Simulation summary

tetragonal Hg5S3Te2 (space group I4/mmm) by RPBE (remark: doubtful: it includes the strain energy of another functional's geometry) -> heat of formation 0.02 eV atom⁻¹
cubic sodium tungsten bronze Na3W4O12 (space group Im-3m) by PBEsol -> a-axis lattice constant 7.708 Å, density 7.224 g/cm3, mean NN distance 2.049 Å
rhombohedral indium gallium nitride (In2Ga3N5) (space group R3m) by SevenNet-0+D3(BJ) (machine-learned potential) -> volume 13.2 Å3/atom
beta-elemental tin by MACE-MPA-0 (machine-learned potential) -> volume 28.4 Å3/atom; vs observed: volume = 27.05 Å³/atom (diffraction)
α-quartz GeO2 (space group P3221) by PBEsol -> computed smallest direct gap 3.420 eV; vs observed: band gap = 6.6 eV (hexagonal, quartz type)
rhombohedral copper scandium oxide (CuScO2) (space group R3m) by SevenNet-l3i5 (machine-learned potential) (remark: without LO-TO splitting) -> highest Γ-point phonon frequency 561 cm⁻¹
buetschliite (K2CaC2O6), -0.5% (0001) biaxial strain by PET-OMAD-S (machine-learned potential) -> volume 13.6 Å3/atom; vs observed: unstrained K2CaC2O6 (R-3m): volume = 13.83 Å³/atom (diffraction)
cubic molybdenum cobalt nickel carbide (Mo6Co4Ni2C) (space group Fd-3m) by PBE -> heat of formation -0.06 eV atom⁻¹
tetragonal copper(II) sulphide (CuS) (space group P42/mmc), ε_[100] = +1.6%, uniaxial by optB88-vdW -> volume 18.8 Å3/atom; vs observed: unstrained CuS (P63/mmc): volume = 17.01 Å³/atom (diffraction)
tetragonal lead calcium zirconium oxide (PbCaZr2O6) (space group I-42m) by MS2 -> heat of formation -3.03 eV atom⁻¹
tetragonal hafnium germanate (HfGeO4) (space group P-421m), +1.2% (001) biaxial strain by PBEsol -> hole effective mass (harmonic mean over directions) 1.915 mₑ, strain energy 3.208 meV/atom, mean in-plane stress σ∥ (positive = tensile) 4.203 GPa
Na2MgF4 (space group I4/mmm) by PBE+D3(BJ) -> computed band-gap energy 5.87 eV